Within DFT (r2SCAN), Vac<sub>Ge</sub><sup>×</sup> in Ba<sub>2</sub>NiGe (space group R3m) (supercell of 28 atoms) is found to have a mean outward relaxation of the nearest neighbours around the defect of 0.370 Å and a maximum host-atom displacement of 0.370 Å.
a (11-20)-oriented TaNiGa surface (space group P-6m2) (4.1 Å slab) was studied in DFT (r2SCAN), where its avg. NN distance r<sub>NN</sub> equals 2.529 Å, its z<sub>max</sub> − z<sub>min</sub> of the slab's atomic positions equals 2.806 Å and its minimum interatomic distance equals 2.525 Å.
Within DFT (PBEsol), Cd<sub>2</sub>SnPbP<sub>3</sub>Sb (space group P1) is found to have a Cd<sub>2</sub>Sn<sub>2</sub>P<sub>3</sub>Sb–Cd<sub>2</sub>Pb<sub>2</sub>P<sub>3</sub>Sb mixing energy (C2 endmembers as reference) of 0.069 meV per atom.
A thin film exposing the (110) face of Ta<sub>2</sub>AuAl (approximately 8 Å thick) was studied in DFT (r2SCAN), where its calculated E<sub>gap</sub> equals 0.00 eV.
The (100) surface plane of SnHgTl2Te4 (space group I-42m, tetragonal) (12.6 Å thick layer) was studied in DFT (PBEsol), where its EA equals 4.68 eV.
Within r²SCAN+D4+SOC, a (010)-oriented BaSI surface (space group C2/m) (6.4 Å slab) (remark: doubtful: it includes the strain energy of another functional's geometry) is found to have a γ<sub>surf</sub> of 0.30 J m-2.
a (110)-oriented Sr<sub>2</sub>Zr<sub>3</sub>O<sub>8</sub> surface (space group C2/m) (16.9 Å slab) was studied in hybrid DFT (HSE06), where its γ<sub>surf</sub> equals 1.00 J m-2.
Mg<sub>2</sub>Pt (space group I4/mcm) was studied in rMS-RPBEl (remark: doubtful: it includes the strain energy of another functional's geometry), where its E<sub>form</sub> equals -0.70 eV/atom. In experiments on it, the formation enthalpy is -195.6 kJ/mol (powder, 298 K, solution calorimetry in tin).
Within DFT (PBEsol), Pt<sub>Pd</sub> (11-fold site) in ZrPd<sub>6</sub>Si<sub>4</sub> (space group P-6m2) (1/36 substitution) is found to have an energy of substitution of -0.13 eV.
Within DFT (PBEsol), a (11-20)-oriented BaSrMgPd surface (space group R3m) (11.4 Å slab) is found to have a γ<sub>surf</sub> of 0.46 J m-2.
Within DFT (r2SCAN), AlFe<sub>9</sub>Si<sub>6</sub> (space group C2/m) (distant dopant pair) is found to have a shortest Al–Al distance of 3.572 Å.
Within vdW-DF-cx, In<sub>Mo</sub> in TiMoS<sub>2</sub>Te<sub>2</sub> (space group P-6m2) (1/4 substitution) (remark: doubtful: it includes the strain energy of another functional's geometry) is found to have an energy of substitution of 3.25 eV.
C<sub>N</sub> in B1 zirconium nitride (1/16 substitution) was studied in MACE-MPA-0 (machine-learned potential), where its energy of substitution equals 1.22 eV.
Within HSEsol, Vac<sub>Si</sub><sup>×</sup> in trigonal potassium hexahydridosilicate (supercell of 54 atoms) is found to have a calculated widest band gap in the vicinity of the Fermi level of 2.510 eV and a calculated gap between the highest occupied and lowest unoccupied levels of 2.510 eV.
Within HISS, a (110)-oriented Au<sub>2</sub>Ag<sub>7</sub>Ga<sub>2</sub> surface (space group C2/m) (9.3 Å slab) (remark: doubtful: it includes the strain energy of another functional's geometry) is found to have a γ<sub>surf</sub> of 0.85 J m-2.
Within DFT (r2SCAN), a (001)-oriented AgGaOS surface (space group P2<sub>1</sub>/c) (11.6 Å slab) is found to have a calculated E<sub>gap</sub> of 1.93 eV.
Vac<sub>Pd</sub><sup>×</sup> (6-fold site) in Y<sub>3</sub>Pd<sub>4</sub>Ga<sub>4</sub> (space group C2/m) (33-site supercell, all Δμ = 0 relative to the elemental phases) was studied in DFT (PBEsol), where its defect formation enthalpy ΔH<sub>f</sub> equals 2.09 eV.
Ir<sub>Ta</sub><sup>×</sup> in TaIr<sub>5</sub> (space group Cmmm) (36-site supercell, μ_Ta at the Ta-rich limit) was studied in DFT (PBEsol), where its defect formation enthalpy ΔH<sub>f</sub> equals 3.46 eV.
Within DFT (r2SCAN), hexagonal-diamond Ge (space group P63/mmc) is found to have a lattice parameter a of 3.995 Å and a lattice parameter c of 6.601 Å. Experimentally, Ge (P63/mmc) has a = 3.986, c = 6.577 Å (nanostructure, synchrotron X-ray diffraction).
Within DD-r²SCANH, Va<sub>N</sub><sup>×</sup> (site 1 of 3) in VS<sub>2</sub>N<sub>3</sub>Br<sub>2</sub> (space group P-1) (supercell of 32 atoms) (remark: doubtful: the cells may be in different spin or electronic states, so their differences needn't come from the stated change) is found to have a calculated widest band gap in the vicinity of the Fermi level of 1.996 eV and a calculated gap between the highest occupied and lowest unoccupied levels of 1.996 eV.
Within hybrid DFT (HSE06), Pd<sub>Rh</sub> (8-fold site) in ScRh<sub>4</sub>Ga<sub>3</sub> (space group R-3m) (1/16 substitution) is found to have an energy of substitution of 0.70 eV.
Within hybrid DFT (HSE06), Pb2CdTe3 (space group Immm) (remark: doubtful) is found to have a calculated E<sub>gap</sub> of 0.26 eV.
Within DFT (PBEsol), the (100) surface of In2Ga2BAs5 (space group I-4m2) (7.9 Å film) is found to have a γ<sub>surf</sub> of 0.55 J m-2.
The (001) surface of Au2Ag8Zn (space group C2/m) (12.3 Å film) was studied in GAM (remark: doubtful: it includes the strain energy of another functional's geometry), where its γ<sub>surf</sub> equals 0.80 J m-2.